Computed values

rhombohedral bismuth(III) selenide in R-3m was studied in PET-OMAD-S+D3(BJ) (machine-learned potential), where its formation enthalpy equals -0.39 eV atom⁻¹. Measurements on Bi2Se3 (R-3m) find a formation enthalpy of -33.9 kcal/mol, or -0.294 eV/atom (298 K, free-energy function of solid estimated, Knudsen effusion).
A tin dopant on a gallium site (SnGa) in monoclinic Al3Ga2Sb5 in C2 (1 in 6) was studied in r2SCAN meta-GGA, where its length of lattice vector a equals 13.88 Å, its unit cell dimension b equals 6.214 Å, its c lattice constant equals 9.812 Å, its ⟨d⟩ from the doped site to its 4 NNs equals 2.855 Å and its per-atom volume change ΔV/V_0 equals 2.420 %.
Within GGA-PBEsol, the neutral tellurium vacancy (VTe) (next to 3 Bi and 3 Sn) in a sheet of BiSnSbTe4 (28-atom cell) (remark: doubtful) is found to have a valence band maximum below the vacuum level of 4.53 eV.
orthorhombic Hg2Cd2S3Se in Pmm2 was studied in PBEsol+D3(BJ), where its calculated energy band gap equals 0.00 eV.
rhombohedral Al2PAs(11-20) surface in R3m (5.9 Å film) was studied in PW91 (remark: doubtful: it includes the strain energy of another functional's geometry), where its surface energy γ equals 0.85 J/m2.
Within PW91, monoclinic Pb2P2S7(0 0 1) surface in C2 (14.6 Å film) is found to have an E_vac − E_CBM of 4.00 eV.
cubic K3CsCl4 in Pm-3m was studied in PET-MAD-S 1.6 (machine-learned potential), where its formation enthalpy equals -2.22 eV atom⁻¹.
Within r2SCAN meta-GGA, tetragonal Hg5Se4Te(1 0 0) surface in I-4m2 (6.6 Å film) is found to have an E_vac − E_CBM of 4.55 eV.
orthorhombic PdCoAs(0 1 0) surface in Pnma (5.5 Å film) was studied in GGA-PBEsol, where its work function Φ equals 4.74 eV.
The neutral carbon vacancy (VC) in trigonal NbHfCN in P3m1 (36-atom cell) was studied in GGA-PBE, where its average outward breathing displacement of the defect's nearest neighbours equals 0.051 Å and its displacement d_max of the most displaced host atom equals 0.121 Å.
A neutral Fe vacancy in La2FeAlO6 in R-3 (40-atom cell) was studied in GGA-PBEsol, where its net μ_spin per cell equals 6 μ_B and its largest atomic spin magnetic moment equals 1.588 μ_B.
Within HSE06 hybrid DFT, trigonal Cd2STe in P3m1 is found to have a calculated minimum vertical band gap of 0.984 eV.
K2NiF4-type barium orthostannate(0 0 1) surface (19.8 Å film) was studied in PET-OMAD-S (machine-learned potential), where its surface energy γ equals 0.51 J/m2.
The neutral tungsten vacancy (VW) (site 1 of 3) in monoclinic MoW3S2Se6 in Pm (24-atom cell, from the pure elements) was studied in DFT-LDA (remark: doubtful: it includes the strain energy of another functional's geometry), where its energy of formation equals 5.10 eV.
Within r2SCAN+rVV10, a two-dimensional (2D) nanosheet of 1T-hafnium disulphide in P-3m1 (3 layers) is found to have a valence band maximum below the vacuum level of 6.65 eV.
Within GGA-PBEsol, orthorhombic InAu3 in Fmmm is found to have a DOS within ~0.4 eV of E_F of 0.282 states/eV per atom.
The (001) surface of PdNiGeSi in P21/m (18.0 Å film) was studied in DFT-LDA, where its work function Φ equals 4.76 eV.
An iron dopant on a cobalt site (FeCo) in spherocobaltite (cobalt(II) carbonate) (1 in 8) was studied in GGA-PBE, where its energy of substitution equals -0.39 eV.
A niobium dopant on a tantalum site (NbTa) (site 1 of 2) in trigonal TaSiC2 in P3m1 (under +1.5% of biaxial strain in the (0001) plane (on the ordered crystal's own axes), 1 in 8) was studied in GGA-PBEsol (remark: doubtful: it includes the strain energy of another functional's geometry), where its energy of substitution equals 0.17 eV.
orthorhombic Si2CGe(1 0 0) surface in Pmn2_1 (6.9 Å film) was studied in WC, where its E_vac − E_CBM equals 4.46 eV.
rhombohedral NiCoSi4 in R-3m was studied in GGA-PBEsol, where its length of lattice vector a equals 3.771 Å, its c lattice constant equals 18.48 Å, its crystallographic density D_x equals 5.032 g/cm3, its mean NN distance equals 2.291 Å and its shortest interatomic distance equals 2.275 Å.
Within DFT-LDA, NiAs-type CuSn is found to have a cell volume per atom of 17.7 A^3/atom. In the lab, it shows a volume of 19.33 Å³/atom (diffraction).
A neutral Mn vacancy in MnAu2Al in Fm-3m (32-atom cell, from the pure elements) was studied in PET-OMat-S (machine-learned potential), where its energy of formation equals 0.15 eV.
The neutral arsenic vacancy (VAs) (next to 2 Ga and 2 In) in tetragonal GaIn2As3 in I-4m2 (30-atom cell, from the pure elements) was studied in PBE+D3(BJ) (remark: doubtful: it includes the strain energy of another functional's geometry), where its energy of formation equals 2.20 eV.